Calculated properties

| Compound | Symmetry | System | Theory | Remark | Volume [Å³/atom] | observed |
|---|---|---|---|---|---|---|
| PdCoO2 delafossite | - | - | LDA+U | - | 9.7 | - |
| Cs2AgAuTiS4 | C222 | under 0.5 GPa pressure | PET-OMAD-S (machine-learned potential) | - | 25.9 | - |
| Mg3SiO | Pm-3m | - | HSE06 | - | 14.6 | - |
| CuInGe2O6 | R3 | - | HSE06 | - | 10.0 | - |
| IrPSe | P213 | - | HSE06 | - | 16.2 | - |
| CuCl3 | C2/m | under uniaxial strain of -2.4% in the [001] direction | r2SCAN+D4 | - | 21.5 | - |
| W2GaC | R3m | under biaxial strain of +1.2% in the (0001) plane | HSE06 | - | 13.2 | - |
| Sr2Y2NaAgSe6 | Amm2 | - | MACE-MPA-0 (machine-learned potential) | - | 26.7 | - |
| B4PAsSb2 | R3m | - | r2SCAN0 | - | 15.1 | - |
| Ag2Zn3 | R-3m | - | r2SCAN+SOC | - | 15.2 | - |
| ZnAu | P-3m1 | superlattice with 3/3 periodicity | PBEsol | - | 15.6 | ZnAu (Pm-3m): volume = 16.23 Å³/atom (diffraction) |
| W5Nb4 | C2/m | - | HSE06 | - | 16.6 | - |
| Ta2MoN3 | R32 | under uniaxial strain of +2% in the [0001] direction | rev-vdW-DF2 | - | 10.6 | - |
| CrMn2Ga | Fm-3m | under biaxial strain of -1.2% in the (001) plane | r2SCAN | doubtful: the run may have ended in a false, metastable or unconverged electronic or spin state | 15.5 | - |
| Mo2WRu3Ni6 | C2/m | under biaxial strain of -1.2% in the (001) plane | PET-OMat-S (machine-learned potential) | - | 12.5 | - |
| B20 PtAl | P213 | - | MACE-MPA-0 (machine-learned potential) | - | 14.7 | - |
| In2Al2GaSb4As | Imm2 | - | LDA | - | 29.1 | - |
| Ag3VTe4 | P-43m | under biaxial strain of -1% in the (110) plane | PET-OMat-S (machine-learned potential) | - | 34.0 | - |
| LiTiRuBi | F-43m | - | PBEsol | - | 15.9 | - |
| Mg4AlNbO8 | F-43m | - | LAK | - | 10.5 | - |
| TiHfTaSe6 | P3m1 | - | vdW-DF3-opt2 | - | 22.5 | - |
| VB2 | R-3m | -0.8% uniaxial strain along [0001] | PBEsol | - | 8.1 | unstrained VB2 (P6/mmm): volume = 7.82 Å³/atom (diffraction) |
| Ti2S2SeTe | P3m1 | - | rVV10 | - | 22.6 | - |
| HgSb2S4 | C2/m | - | BEEF-vdW | - | 27.3 | - |
| Ti3Mo2Si2C7 | R3m | - | r2SCAN+rVV10 | - | 12.2 | - |
| TiAs2S6 | R3 | under biaxial strain of +0.75% in the (0001) plane | r2SCAN+D3(BJ) | - | 23.9 | - |
| PdCuSn4 | P4/mmm | - | HSE06 | - | 22.5 | - |
| Hf3ZrCN3 | Pmmm | - | HSEsol | - | 11.6 | - |
| TaNbAs2P2 | P-1 | - | HSE06 | - | 16.9 | - |
| CuIn3As2Se2 | P-4m2 | - | HSE06 | - | 26.6 | - |
| Si5C | P-6m2 | under uniaxial strain of -2% in the [1-100] direction | MEAM (force field) | - | 16.4 | - |
| In2Al2PSb3 | R3m | - | HSE06 | - | 29.7 | - |